{"formula": "As2 Ga5 P3", "sg": "C2", "case": "(100) surface plane, 13.1 Å thick layer", "expt.": "GaP0.6As0.4 (alloy, F-43m): smallest direct gap = 2.16 eV (polycrystal, 1e+17 carriers per cm³, 300 K, electroreflectance)", "xc": "HSE06@PBE", "calculated smallest direct gap [eV]": 1.769}
{"formula": "Pt4CuSn", "sg": "C2/m", "case": "(100) surface, 4.4 Å film", "xc": "MACE-MPA-0 (machine-learned potential)", "specific surface energy [J/m^2]": 1.2}
{"formula": "intermetallic PtNiCu2", "sg": "I4/mmm", "case": "Co on the Ni site, 1 in every 8 substituted", "xc": "r²SCAN", "density of states N(E) averaged over approximately E_F ± 0.4 eV [states/eV per atom]": 1.004, "maximum local spin moment [Bohr magnetons]": 2.286}
{"formula": "Cd3Zn5Te8", "sg": "Pmm2", "case": "neutral Zn-on-Te antisite (site 2 of 6), 32-atom cell, from the pure elements", "xc": "PET-OMat-S (machine-learned potential)", "E_f [eV]": 3.0}
{"formula": "NiV2O6", "sg": "Amm2", "case": "(010) surface, 5.3 Å film", "xc": "HSE06", "total magnetic moment per atom [μ_B/atom]": 0.2}
{"formula": "Co2AlGe2 (cobalt aluminum germanide)", "case": "thin (0001)-oriented layer, with a thickness of about 9 Å, orientation given in the ordered crystal's own axes", "xc": "SCAN+rVV10", "vacuum work function [eV]": 4.9}
{"formula": "As5 P1 Sc6", "sg": "C2/m", "case": "(010) surface plane, 11.4 Å thick layer", "xc": "SG4", "density of states N(E) averaged over approximately E_F ± 0.2 eV [states/eV per atom]": 0.251}
{"formula": "IrCo6Ni5", "sg": "Immm", "case": "(001) surface, 5.2 Å film", "xc": "r²SCAN", "vacuum work function [eV]": 4.5}
{"formula": "NaSc2BiO6 (sodium scandium bismuth oxide)", "sg": "R3", "case": "neutral Na-on-Bi antisite, 40 atoms per supercell, pure elements as reference", "xc": "HSE06", "remark": "doubtful: it includes the strain energy of another functional's geometry", "E_f [eV]": 6.3}
{"formula": "IrNi3Ge2 (iridium nickel germanide)", "sg": "Pmc21", "case": "neutral Ge vacancy (next to 4 Ir and 5 Ni), 24 atoms/cell", "xc": "HLE17", "density of states N(E) averaged over approximately E_F ± 0.4 eV [states/eV per atom]": 0.605}
{"formula": "RbNiBr3 (rubidium nickel bromide)", "sg": "P63/mmc", "expt.": "volume = 28.40 Å³/atom (diffraction)", "xc": "PBEsol", "remark": "not the ground state", "volume [Å^3/atom]": 28}
{"formula": "Pt2AgSe4 (platinum silver selenide)", "sg": "I41/amd", "case": "Pd on the Pt site, 1 in every 8 substituted", "xc": "HSE06", "remark": "doubtful: this method may have relaxed the cell to another structure than the given one", "substitution energy E_sub [eV]": -0.1}
{"formula": "IrCuZnGa", "sg": "I-4m2", "xc": "PBEsol", "volume [Å^3/atom]": 13}
{"formula": "ScHf2NbO8", "sg": "C2", "case": "F substituting for O (4-fold site), 1 in 16", "xc": "r2SCAN+rVV10", "remark": "doubtful: it includes the strain energy of another functional's geometry", "substitution energy E_sub [eV]": 0.2}
{"formula": "Mo1 S1 Se3 W1", "sg": "P21/m", "xc": "PET-OMat-S+D3(BJ) (machine-learned potential)", "lowest ω_opt(Γ) (< 0 if imaginary) [cm⁻¹]": 22.54}
{"formula": "intermetallic Ag2PdSn", "sg": "P-6m2", "case": "(11-20) surface plane, 4.5 Å thick layer", "xc": "HSE06", "vacuum work function [eV]": 4.4}
{"formula": "MgCu2GeSe4", "sg": "I-42m", "case": "(100) surface, 5.7 Å film", "xc": "PET-OMat-S (machine-learned potential)", "specific surface energy [J/m^2]": 0.3}
{"formula": "intermetallic Ti4Pd5Zn", "sg": "P4/mmm", "case": "neutral Ti vacancy (site 2 of 2), 40 atoms/cell", "xc": "r2SCAN+SOC", "density of states N(E) averaged over approximately E_F ± 0.4 eV [states/eV per atom]": 0.964}
{"formula": "Mg2PbMnO6 (magnesium lead manganese oxide)", "sg": "R3", "case": "Sb on the Pb site, 1 in every 4 substituted", "xc": "PBEsol+DMFT", "largest paramagnetic-state d-shell local moment at long times [Bohr magnetons]": 3.262, "maximum instantaneous local moment of a d shell [Bohr magnetons]": 3.439}
{"formula": "intermetallic MgY2Al", "sg": "P4/mmm", "xc": "HSE06", "density of states N(E) averaged over approximately E_F ± 0.4 eV [states/eV per atom]": 0.552}
{"formula": "intermetallic Ti5In4Al", "sg": "P4/mmm", "case": "(101) surface plane, 8.7 Å thick layer", "xc": "r²SCAN", "⟨d_NN⟩ [Å]": 2.789, "z_max − z_min of the slab's atomic positions [Å]": 7.872, "minimum distance between any two atoms [Å]": 2.578}
{"formula": "LuSc3C2F4", "sg": "Cm", "xc": "PBEsol", "compression modulus [GPa]": 59}
{"formula": "B1 P2 Ti6", "sg": "P-62m", "case": "neutral P vacancy, 27 atoms per supercell, pure elements as reference", "xc": "r2SCAN+D3(BJ)-ATM", "E_f [eV]": 5.4}
{"formula": "Co2Si3 (cobalt silicide)", "sg": "P-3m1", "case": "(0001) surface plane, 18.5 Å thick layer", "xc": "LDA", "total magnetic moment per atom [μ_B/atom]": 0.0}
{"formula": "MgPb2SnTe4 (magnesium lead tin telluride)", "sg": "P2/m", "case": "neutral Mg vacancy, 32 atoms per supercell, pure elements as reference", "xc": "HSE06", "remark": "doubtful: it includes the strain energy of another functional's geometry", "E_f [eV]": 2.4}
{"formula": "ScCuGe (scandium copper germanide)", "sg": "P-62m", "case": "(10-10) surface plane, 22.3 Å thick layer", "xc": "r²SCAN", "⟨d_NN⟩ [Å]": 2.586, "z_max − z_min of the slab's atomic positions [Å]": 21.42, "minimum distance between any two atoms [Å]": 2.461}
{"formula": "Hf4 Se5 Te3", "sg": "Pm", "case": "2D sheet, 1-layer-thick film", "xc": "HSE06+D3(BJ)", "calculated smallest direct gap [eV]": 0.656}
{"formula": "Ba2Au3Sn4Ge (barium gold tin germanide)", "sg": "P-4m2", "case": "neutral Ba vacancy, 30 atoms/cell", "xc": "LDA", "density of states N(E) averaged over approximately E_F ± 0.4 eV [states/eV per atom]": 0.425}
{"formula": "B1 C4 Li1 N4", "sg": "P-43m", "case": "Ga on the B site, 1 in every 4 substituted", "xc": "r²SCAN", "cell parameter a [Å]": 5.593, "average distance from the dopant site to its 4 nearest neighbors [Å]": 1.947, "relative variation of the volume per atom [%]": 5.769}
{"formula": "RbKAuP (rubidium potassium gold phosphide)", "sg": "Ama2", "case": "neutral Rb-on-Au antisite, 32 atoms per supercell, pure elements as reference", "xc": "PET-OMat-S (machine-learned potential)", "E_f [eV]": 2.3}
{"formula": "intermetallic SrMg3Ag2", "sg": "P6/mmm", "case": "neutral Sr vacancy, 36 atoms/cell", "xc": "PBEsol", "density of states N(E) averaged over approximately E_F ± 0.4 eV [states/eV per atom]": 0.497}
{"formula": "Ge1 Si2 Ti3 Zr3", "sg": "P-62m", "xc": "PBEsol", "remark": "without LO-TO splitting", "highest-frequency Γ mode without LO–TO splitting [cm⁻¹]": 351}